First-principles data

Crystal & Space group & System & Theory & Remark & Result & measured \\
\hline
Al1 In5 P6 & P$\bar{4}$m2 & - & GFN1-xTB (tight binding) & without LO-TO splitting & highest Γ-point phonon frequency 366 cm⁻¹ & - \\
high quartz (silica) & - & biaxially strained by -3.6% in the (11$\bar{2}$0) plane, cell otherwise fixed & PBE0@PBE & - & calculated bandgap energy 8.4 eV & unstrained SiO2 (phase not stated): band gap = 9.0 eV (300 K) \\
Bi2 O8 Os1 Ta1 & I$\bar{4}$ & - & SevenNet-0 (machine-learned potential) & - & lowest zone-center optical phonon frequency (negative if imaginary) -99.24 cm⁻¹ & - \\
Ca1 O6 Pb1 Sn2 & P4/mmm & under 16 GPa pressure & DFT-PBE & - & change in cell volume -8.480 % & - \\
rutile WO2 & P42/mnm & - & DFT (LDA) & - & mean atomic volume 11 Å3/atom & WO2 (P21/c): volume = 11.09 Å³/atom (diffraction) \\
Sn3CGe2 & I-4m2 & - & r2SCAN+rVV10 & - & mean atomic volume 24 Å3/atom & - \\
Mo1 Ni2 Pt2 Ti1 & C2/m & - & DFT-PBE & - & mean atomic volume 14 Å3/atom & - \\
Nb1 S4 Ti1 & Cmmm & - & DFT (LDA) & - & electronic DOS in a window of about ±0.2 eV centered on the Fermi energy 0.477 states/eV per atom & - \\
ideal β-cristobalite GeO2 & Fd-3m & - & HSEsol & - & calculated smallest direct gap 4.564 eV & GeO2 (rutile, P42/mnm): band gap = 4.68 eV (10 K, optical absorption) \\
Ge1 Pb1 & F$\bar{4}$3m & - & DFT-PBE & - & DOS at the Fermi level 0.148 states/eV per atom; mean Fermi velocity ⟨v$_F$⟩ 7.845 10⁵ m/s & - \\
BiSbO$_4$ (bismuth antimonate) & P$\bar{1}$ & under 5 GPa pressure & DFT-PBEsol & - & mean atomic volume 13 Å3/atom & BiSbO4 (C2/c) at ambient pressure: volume = 12.86 Å³/atom (293 K, diffraction) \\
Be3Al & P-6m2 & - & DFT-PBEsol & - & lowest zone-center optical phonon frequency (negative if imaginary) 131.6 cm⁻¹ & - \\
Al8 P7 Sb1 & R3m & - & MACE-MPA-0 (machine-learned potential) & - & formation energy -0.5 eV atom⁻¹ & - \\
Au1 Cu1 Sn2 & P$\bar{3}$m1 & -2.4% [0001] uniaxial strain & RPBE & - & electronic DOS in a window of about ±0.2 eV centered on the Fermi energy 0.310 states/eV per atom; mean Fermi velocity ⟨v$_F$⟩ 11.57 10⁵ m/s & - \\
CaMgGe & F-43m & - & DFT-r2SCAN & - & m$_e$* 0.35 mₑ & - \\
Heusler MnNi$_2$Sb & - & - & DFT-PBEsol & - & electronic DOS in a window of about ±0.2 eV centered on the Fermi energy 0.547 states/eV per atom; mean Fermi velocity ⟨v$_F$⟩ 4.563 10⁵ m/s; electron spin polarization in an energy window around E$_F$ -9.21 %; c$_{11}$ 160.6 GPa; c$_{12}$ 163.2 GPa; c$_{44}$ 83.69 GPa & - \\
TaWMo2 & Fm-3m & - & SevenNet-0 (machine-learned potential) & - & longitudinal sound speed in the polycrystalline material 4.724 km/s; transverse sound velocity v$_t$ of the polycrystalline aggregate 1.785 km/s; θ$_D$ from elastic constants 236.9 K & - \\
TiO2 & P3121 & -0.8% uniaxial strain along [1-100] & DFT-PBEsol & - & mean atomic volume 20 Å3/atom & unstrained TiO2 (P42/mnm): volume = 10.39 Å³/atom (diffraction) \\
C1 Ni4 Tb1 & P6/mmm & - & DFT-PBE & - & mean atomic volume 12 Å3/atom & - \\
TaNbN2 & Imm2 & - & PET-MAD-S 1.6 (machine-learned potential) & - & mean atomic volume 11 Å3/atom & - \\
Y1 Zn5 & P6/mmm & - & DFT-PBEsol & - & electronic DOS in a window of about ±0.2 eV centered on the Fermi energy 0.316 states/eV per atom & - \\
orthorhombic magnesium silicon nitride & - & -1% [100] uniaxial strain & DFT (LDA) & - & calculated smallest direct gap 4.444 eV & MgSiN2 (Pna21): smallest direct gap = 6.35 eV (film, optical transmittance) \\
MgZn2-type ZrRu$_2$ & - & under 4.5 GPa pressure & DFT-r2SCAN & - & electronic DOS in a window of about ±0.4 eV centered on the Fermi energy 0.948 states/eV per atom & - \\
In1 O3 Sc1 & R3c & - & LAK & - & m$_e$* 0.41 mₑ & - \\
VSSe & P-3m1 & - & PBE+D3(BJ) & - & formation energy -0.8 eV atom⁻¹ & - \\
Ga1 S4 V1 & Cmcm & (001) plane strained biaxially by +1.6% & DFT-HSE06 & - & calculated bandgap energy 1.4 eV & - \\
Ga1 In3 Se4 & Cm & +1.2% [010] uniaxial strain & PBE+D3(BJ) & - & cell parameter a 16.56 Å; unit cell dimension b 4.012 Å; c 6.862 Å; density ρ 5.367 g/cm3; nearest-neighbor distance averaged over all atoms 2.589 Å; smallest first-neighbour distance of selenium 2.484 Å & - \\
β-PbO & Pbcm & started as Pbcm & HSE06@PBE & - & calculated bandgap energy 3.0 eV & band gap = 2.8 eV (massicot) \\
LiTaO3 & Cmcm & -3% biaxial strain in the (100) plane, other dimensions held & DFT-HSE06 & - & calculated smallest direct gap 5.360 eV & unstrained LiTaO3 (R3c): smallest direct gap = 4.9 eV (298 K) \\
CdZnTe2 & R3m & - & r2SCAN+D4 & - & mean atomic volume 31 Å3/atom & - \\
Fe1 Ru1 Ti2 & P4/mmm & - & DFT-PBEsol & doubtful & electronic DOS in a window of about ±0.2 eV centered on the Fermi energy 0.329 states/eV per atom & - \\
Al2 Se1 Te1 & R3m & - & PBE+D3(BJ) & - & lowest zone-center optical phonon frequency (negative if imaginary) 54.41 cm⁻¹ & - \\